DFT results

formula & space group & system & functional & remark & result & expt. \\
\hline
HgHfBr6 & R-3 & - & HSE06 & - & calculated direct band gap 2.542 eV & - \\
Pb6S2TeSe3 & Amm2 & - & HSE06 & - & average distance from Te to its 6 nearest neighbors 3.148 Å & - \\
GaVO$_4$ & I-4, #82 & - & PBEsol+U & - & lowest ω$_{opt}$(Γ) (< 0 if imaginary) 95.77 1/cm & - \\
Sr$_2$Sb$_2$O$_2$S$_3$ & C2/m, #12 & - & PBEsol & without LO-TO splitting & highest Γ-point phonon frequency 622 1/cm & - \\
YCuTe2 & P3m1 & - & HSE06 & - & V/N 29 Å^3/atom & - \\
CuPtSn8 & C222 & - & PBEsol & - & incompressibility 67 GPa & - \\
LaLu$_3$O$_6$ & R3, #146 & - & SevenNet-0 (machine-learned potential) & - & V/N 14 Å^3/atom & - \\
CSi7 & Cm & - & TASK & - & mean density of states in a window of roughly ±0.2 eV centred on E$_F$ 0.019 states/eV per atom & - \\
TlNa$_{2}$PSe$_{4}$ & I$\bar{4}$2m & - & HSE12s & doubtful: the cell is unstable against strain in DFT & elastic tensor component C$_{11}$ 42.48 GPa; elastic tensor component C$_{12}$ 15.14 GPa; elastic tensor component C$_{13}$ 14.22 GPa; elastic tensor component C$_{33}$ 26.37 GPa; elastic tensor component C$_{44}$ 6.43 GPa & - \\
TiNi2Cu & P4/mmm & - & PBEsol+DMFT & - & highest long-lived on-site d-electron moment in the paramagnetic (PM) phase 0.072 Bohr magnetons; max. d-shell μ$_{inst}$ 1.608 Bohr magnetons; m*/m$_{band}$ 1.225 & - \\
TaNi$_2$Al$_3$ & P4/mmm, #123 & - & PBEsol & - & V/N 13 Å^3/atom & - \\
NaCu$_2$VSe$_4$ & P-42m, #111 & - & HSE06 & - & calculated direct band gap 1.892 eV & - \\
V4Mo & R-3m & at 12 GPa & PBEsol & without LO-TO splitting & highest Γ-point phonon frequency 291 1/cm & - \\
NbTaRuC & P-6m2 & - & HSE06 & - & calculated band gap 0.0 eV & - \\
Ti2As3S & P4mm & - & PBEsol & doubtful & mean density of states in a window of roughly ±0.2 eV centred on E$_F$ 0.326 states/eV per atom & - \\
TaNbN$_2$ & Amm2, #38 & - & AM05 & - & V/N 10 Å^3/atom & - \\
GaAl4P2As3 & I-4m2 & +0.75% uniaxial strain along [110] & r2SCAN & - & lowest ω$_{opt}$(Γ) (< 0 if imaginary) 78.59 1/cm; ε$_∞$ (isotropic average) 8.292; static refractive index n(0) averaged over directions 2.880 & - \\
LuScTi$_4$Co$_6$ & I4/mmm, #139 & - & WC & doubtful: it includes the strain energy of another functional's geometry & formation energy from the elements -0.4 eV per atom & - \\
Mg$_2$SiO$_4$ & P-3m1, #164 & under uniaxial strain of +3.6% in the [11-20] direction, other dimensions fixed & r2SCANh & - & calculated direct band gap 6.262 eV & unstrained Mg2SiO4 (forsterite, Pnma): band gap 8.8 eV \\
wurtzite CdO & - & - & SCAN+rVV10 & - & V/N 16 Å^3/atom & CdO (Fm-3m): volume 12.94 Å³/atom (diffraction) \\
w-BN & P63mc & +1.12% shear strain between [1-100] and [11-20] & WC & - & calculated direct band gap 8.210 eV & BN (hexagonal layered, P63/mmc): smallest direct gap 6.36 eV (film, 300 K, photocurrent excitation spectroscopy) \\
Y$_4$CuAg$_3$Sn$_2$ & Cm, #8 & - & PBEsol & - & V/N 22 Å^3/atom & - \\
TlBr2I & P63/mmc & - & MACE-MPA-0 (machine-learned potential) & doubtful: it relaxed to a cell whose proportions differ from the given one's by over 8% & elastic tensor component C$_{11}$ 15.25 GPa; elastic tensor component C$_{12}$ 9.95 GPa; elastic tensor component C$_{13}$ 11.83 GPa; elastic tensor component C$_{33}$ 18.93 GPa; elastic tensor component C$_{44}$ -1.47 GPa & - \\
CsRb2KH4 & P4/mmm & -4.5% biaxial strain in the (001) plane, other dimensions held & HSE06 & - & average nearest-neighbor distance 2.899 Å; shortest H nearest-neighbour distance 2.899 Å; maximum distance from H to its first-shell neighbors 3.032 Å & - \\
CaYCuSe$_3$ & Cmcm, #63 & - & PBEsol & - & lowest ω$_{opt}$(Γ) (< 0 if imaginary) 48.61 1/cm & - \\
MgCd$_2$Se$_3$ & Cmc2$_1$, #36 & -1% biaxial strain parallel to (001) & HSE06 & - & lowest ω$_{opt}$(Γ) (< 0 if imaginary) 39.70 1/cm & - \\
InAl$_2$As$_2$P & Cm, #8 & - & LAK & - & calculated band gap 1.6 eV & - \\
Ba$_2$SrCaO$_4$ & P2/m, #10 & under +3.6% shear between [100] and [010] & PBEsol & without LO-TO splitting & highest Γ-point phonon frequency 431 1/cm & - \\
Sc4SiSe3 & I4/mmm & +1% uniaxial strain along [100] & r2SCAN & - & length of lattice vector c 11.00 Å; crystal density 4.486 g/cc; average nearest-neighbor distance 2.681 Å; shortest Si nearest-neighbour distance 2.612 Å; maximum distance from Si to its first-shell neighbors 2.752 Å; average strain perpendicular to the loading direction -0.141 % & - \\
Ti$_4$HfRu & P4/mmm, #123 & - & PET-MAD-S 1.6 (machine-learned potential) & - & formation energy from the elements -0.3 eV per atom & - \\
V4CrW & P2/m & - & PBEsol & - & crystal density 9.306 g/cc; average nearest-neighbor distance 2.540 Å; average distance from Cr to its 14 nearest neighbors 2.744 Å; average distance from W to its 14 nearest neighbors 2.746 Å & - \\
MgCdSTe & R3m & - & PET-OMAD-S (machine-learned potential) & - & incompressibility 45 GPa & - \\